Crystal & Symmetry & Case & experiment & Functional & ΔHf [eV per atom] \\
\hline
vacancy-ordered double perovskite cesium hexachlorozirconate & - & - & formation enthalpy -1992 kJ/mol (298 K) & r2SCAN+rVV10 & -2.40 \\
Ag2H3C6O4SCl & P2_1/c & - & - & r2SCAN+rVV10 & -0.36 \\
chromium tantalate (CrTaO4) & Cmmm & - & - & r2SCAN+U & -2.85 \\
Pd3LiSi2 & P2_1/m & - & - & r²SCAN & -0.60 \\
SrEr2Se4 & Pnma & - & - & r2SCAN+rVV10 & -2.28 \\
Ru2Ba3O9 & R-3m & - & - & r²SCAN & -2.02 \\
InHo & Pm-3m & - & - & r²SCAN & -0.58 \\
La2Ga4O9 & C2/m & no spin & - & r²SCAN & -2.61 \\
PdSr2 & Pnma & - & - & r²SCAN & -0.41 \\
InScY2 & Cmcm & - & - & r²SCAN & -0.35 \\
palladium(II) sulfide (PdS) & R-3m & - & PdS (P42/m): formation enthalpy -75 kJ/mol & vdW-DF-cx & -0.20 \\
Ru3Sc3Pa & I4mm & - & - & r²SCAN & -0.50 \\
L12 LaPd3 & Pm-3m & no spin & - & r²SCAN & -0.82 \\
RuSi4P4 & P1 & - & - & r2SCAN+rVV10 & -0.41 \\
TbTeI & Pmmn & - & - & HSE06+D3 & -1.62 \\
Ti2CS & P63/mmc & - & - & r²SCAN & -1.43 \\
BiSc11W12O48 & P2/m & - & - & r2SCAN+U & -2.82 \\
iron(II) aluminate (FeAl2O4) & I4_1/amd & - & FeAl2O4 (Fd-3m): formation enthalpy -1995 kJ/mol (298 K, Barin's thermochemical tables) & r2SCAN+U & -2.86 \\
FeCuSr2O6 & P4/mmm & - & - & r²SCAN & -1.92 \\
In2Ca & P6_3/mmc & - & - & r²SCAN & -0.59 \\
CoCu2DyBa2O7 & Ima2 & - & - & r²SCAN & -2.18 \\
ThHgN & P2_1/m & - & - & r²SCAN & -1.31 \\
Sc3S4 & I4/mmm & - & - & r2SCAN+rVV10 & -2.20 \\
Tb5Se4 & R-3m & - & - & r2SCAN+rVV10 & -1.82 \\
Pb2TeO5 & C2/c & - & - & HSE & -1.07 \\
TaY11F36 & C2 & - & - & r²SCAN & -4.29 \\
Al7MgAg8O16 & P-3m1 & - & - & r2SCANh & -2.09 \\
silver(I) selenide (Ag2Se) & Pnma & - & Ag2Se (P212121): formation enthalpy -42.72 kJ/mol (powder, 298.15 K, EMF of solid-state galvanic cells) & r2SCAN+rVV10 & -0.11 \\
SnBi2Se4 & R-3m & - & - & vdW-DF3-opt2 & -0.41 \\
2H-SiC & P63mc & - & SiC (3C, F-43m): formation enthalpy -66.9 kJ/mol (300 K) & HSE & -0.27 \\
Ti2Sn3O10 & P-421m & - & - & HSE & -2.26 \\
Pt4La4Sr & I4/m & - & - & r²SCAN & -1.10 \\